Q: What does MGGAC give for Heusler Co₂FeSi (uniaxially strained by -1.5% along [111])?
A: The density of electronic states g(E) within roughly 0.2 eV on either side of the Fermi level is 0.174 states/eV per atom, the avg. Fermi velocity v_F is 9.051 10⁵ m/s, the spin polarization around the Fermi energy is 60.10 % and the largest on-site spin moment is 3.121 Bohr magnetons.
When unstrained Co2FeSi (L2_1 full Heusler, Fm-3m) is measured, the ordered moment is 2.6 μB (for Fe, 300 K, XMCD at L2).

Q: What does PBEsol give for CSi₂Ti₂V₂ in Cm?
A: The density of electronic states g(E) within roughly 0.2 eV on either side of the Fermi level is 0.662 states/eV per atom.

Q: What does PBEsol give for cubic NSc ((110)-plane biaxial strain: +1.5%, cell clamped out of plane)?
A: The density of electronic states g(E) within roughly 0.2 eV on either side of the Fermi level is 0.027 states/eV per atom, the strain-induced change in total energy is 8.101 meV atom⁻¹ and the direction-averaged in-plane stress σ_ip (positive for tension) is 7.538 GPa.

Q: What does HSE06 give for Ni₆Pd₂Pt in C2/m (using the PtPd₂Cu₆ cell parameters)?
A: The density of electronic states g(E) within roughly 0.2 eV on either side of the Fermi level is 0.326 states/eV per atom, the spin polarization around the Fermi energy is -36.00 % and the largest on-site spin moment is 1.231 Bohr magnetons.